[PBE+D3(BJ)] GaAuSSe in Cm, #8: ΔH_f = -0.12 eV per atom
[DFT-LDA] W2NbCN2 in P-6m2, #187, uniaxial strain ∥ [0001]: -2.4%: unit-cell edge length a = 2.905 Å, c lattice constant = 8.267 Å, crystallographic density D_x = 13.76 g/cm3, mean nearest-neighbor separation = 2.165 Å, shortest center-to-vertex distance in the Nb coordination polyhedron = 2.190 Å, longest Nb–neighbour distance in the first coordination sphere = 2.190 Å
[DFT (PBE)] Sr2YTaO6 (strontium yttrium tantalate) in Amm2, #38, constrained to the Sr2ScTaO6 lattice: calculated VBM–CBM gap = 0.47 eV [experiment: unstrained Sr2YTaO6 (P21/c): band gap = 4.7 eV (powder, diffuse reflectance)]
[GW (G0W0@PBE)] Rb2BrI in P4/mmm, on the lattice of Cs2BrI: calculated VBM–CBM gap = 5.02 eV
[DFT (PBEsol)] smithsonite (zinc carbonate) in R-3c, #167, uniaxial strain ∥ [1-100]: +1%: unit-cell edge length a = 4.687 Å, c lattice constant = 14.82 Å, crystallographic density D_x = 4.459 g/cm3, mean nearest-neighbor separation = 1.452 Å, shortest center-to-vertex distance in the Zn coordination polyhedron = 2.095 Å, longest Zn–neighbour distance in the first coordination sphere = 2.116 Å [experiment: unstrained ZnCO3 (R-3c): density = 4.4 g/cm³ (298 K); unstrained ZnCO3 (smithsonite, R-3c): a = 4.66, c = 15.02 Å]
[GFN1-xTB (tight binding)] ordered Ge0.25Si0.75 in P3m1, #156, (0001) biaxial strain, ε_∥ = +2.4%, ε_⊥ = 0 (remark: without LO-TO splitting): highest Γ-point phonon frequency = 397 1/cm [experiment: Ge0.25Si0.75 (diamond-type random alloy, Fd-3m): highest zone-centre phonon = 502 cm⁻¹ (film, 300 K, Raman scattering)]
[AM05] Pb3La in Pm-3m, #221, constrained to the LaSn3 lattice: frequency of the lowest Γ-point optical mode (negative values denote imaginary frequencies) = 73.02 1/cm
[PBE+D3(BJ)] AuAgBrI in P3m1 (remark: doubtful: the gap is so narrow that the bands may be inverted): electron effective mass = 0.16 m0
[PET-OMat-S (machine-learned potential)] SnCd4Se4Te in R3m, #160: frequency of the lowest Γ-point optical mode (negative values denote imaginary frequencies) = -30.16 1/cm
[mBJ] ScGaO3 in R3c, #161, constrained to the GaAlO3 lattice (remark: doubtful): hole effective mass (harmonic mean over directions) = 2.453 m0
[PBE+U] FeCrTi2O6 in P1, #1: highest spin magnetic moment among all atomic sites = 3.720 Bohr magnetons
[DFT (PBE)] defect chalcopyrite ZnGa2S4 in I-4: atomic volume = 21.6 Å³ per atom
[DFT (PBEsol)] ordered Si0.5Ge0.5 in P3m1, #156: ΔH_f = 0.02 eV per atom
[hybrid DFT (HSE06)] SnTiSr2O6 in I4/m, #87: calculated minimum vertical band gap = 4.473 eV
[MACE-MPA-0 (machine-learned potential)] Cd2Rh in P4/mmm, #123, (001) biaxial strain, ε_∥ = +1.6%, ε_⊥ = 0 (remark: without LO-TO splitting): highest Γ-point phonon frequency = 178 1/cm
[DFT (PBEsol)] ordered PbHf0.5Zr0.5O3 in P4mm, #99, +2% (100) biaxial strain: calculated minimum vertical band gap = 2.640 eV
[PBE+U] TlNiOF3 in P21, #4: net magnetic moment μ = 0.00 μB per atom
[rev-vdW-DF2] ZnGeO2 in P4/nmm, #129 (remark: doubtful): hole effective mass (harmonic mean over directions) = 0.969 m0
[DFT (PBE)] CoNiSi4 in R-3m, #166, at 16 gigapascals: atomic volume = 12.1 Å³ per atom
[DFT (r2SCAN)] LiAgTaNbO6 in R3, +2% uniaxial strain along [1-100] (remark: doubtful): hole effective mass (harmonic mean over directions) = 1.823 m0
[DFT (r2SCAN)] Mo3TiCN3 in P3m1, #156, -2.25% (11-20) biaxial strain: calculated VBM–CBM gap = 0.00 eV
[MACE-MPA-0 (machine-learned potential)] MgHfO3 (magnesium hafnate) in R3m, #160: frequency of the lowest Γ-point optical mode (negative values denote imaginary frequencies) = -65.75 1/cm
[DFT (PBE)] ordered Cd0.625Hg0.125Zn0.25Se in P3m1, #156, uniaxial strain ∥ [0001]: -1%: calculated VBM–CBM gap = 0.20 eV
[rVV10] GeTe (germanium monotelluride) in P63mc, #186: ΔH_f = 0.03 eV per atom [experiment: GeTe (R3m): formation enthalpy = -7.8 kcal/mol, or -0.169 eV/atom (298 K)]
[DFT (r2SCAN)] KH in Fm-3m: bulk modulus B_0 = 15 GPa [experiment: bulk modulus = 15.6 GPa (powder, high-pressure X-ray diffraction)]
[PET-OMat-S (machine-learned potential)] CoPt2Si6 in I4/mmm: frequency of the lowest Γ-point optical mode (negative values denote imaginary frequencies) = 64.59 1/cm
[PBEsol+U] ilmenite-type MnSnO3 in R-3, at 3 GPa: highest spin magnetic moment among all atomic sites = 4.617 Bohr magnetons
[DFT (PBEsol)] Li3TaTe4 in Pm-3m: near-Fermi-level density of states (DOS, window half-width ≈ 0.2 eV) = 0.988 states/eV per atom
[WC] corundum-type gallia: calculated minimum vertical band gap = 2.924 eV [experiment: smallest direct gap = 5.32 eV (corundum)]
[MACE-MPA-0 (machine-learned potential)] KScCd2F8 in Cm, -1.5% uniaxial strain along [010]: energy relative to the unstrained structure = 0.969 meV atom⁻¹, uniaxial stress σ (positive in tension) = -1.073 GPa
[SevenNet-0 (machine-learned potential)] ZnSiO3 in Ibam, started as C2/c: atomic volume = 14.4 Å³ per atom [experiment: ZnSiO3 (C2/c): volume = 11.05 Å³/atom (diffraction)]
[SevenNet-0 (machine-learned potential)] TiMoHfN3 in Imm2, #44: atomic volume = 10.5 Å³ per atom